With r2SCAN, we obtain for Te5 Tl2 (I4/m, no. 87) (remark: without LO-TO splitting) a top optical phonon of 156 cm-1.

With r2SCAN, we obtain for Ni1 Ru1 (P4/mmm, no. 123) (remark: without LO-TO splitting) a top optical phonon of 238 cm-1.

With optB88-vdW, we obtain for WC-type niobium nitride (+3.6% [11̄00]/[112̄0] shear strain) (remark: without LO-TO splitting) a top optical phonon of 530 cm-1.

With PET-OMat-S (machine-learned potential), we obtain for TaRuCo2 (P4/mmm) (remark: without LO-TO splitting) a top optical phonon of 232 cm-1.

Calculations on N2 S1 Th2 (I4/mmm, no. 139) with r2SCAN (remark: without LO-TO splitting) yield a top optical phonon of 584 cm-1.

With GFN1-xTB (tight binding), we obtain for HfTi3S8 (P-4m2) (remark: without LO-TO splitting) a top optical phonon of 359 cm-1.

Calculations on Ba3 Hf1 S9 Sn2 (Cmmm, no. 65) with PET-OMat-S (machine-learned potential) (remark: without LO-TO splitting) yield a top optical phonon of 388 cm-1.

When Cs2SnBr6 (Fm-3m) is measured, the highest zone-centre phonon is 222 cm⁻¹ (298 K, nu3 (t1u) mode). With PET-MAD-S 1.6 (machine-learned potential), we obtain for Cs2SnBr6 (Fm-3m) (remark: without LO-TO splitting) a top optical phonon of 207 cm-1.

With PET-OMAD-S (machine-learned potential), we obtain for Ge3 S1 Te2 (I4/mmm, no. 139) (remark: without LO-TO splitting) a top optical phonon of 157 cm-1.

With RPBE, we obtain for Mg2CdZnSe4 (P4mm) (remark: without LO-TO splitting) a top optical phonon of 221 cm-1.

When LiNbO3 (R-3) is measured, the highest zone-centre phonon is 738 cm⁻¹ (powder, Raman scattering). Calculations on lithium niobate (LiNbO₃) (P2₁/c, no. 14) with PBEsol (remark: without LO-TO splitting) yield a top optical phonon of 898 cm-1.

Calculations on MgCo6Ga6 (P6/mmm) with PET-OMat-S (machine-learned potential) (remark: without LO-TO splitting) yield a top optical phonon of 315 cm-1.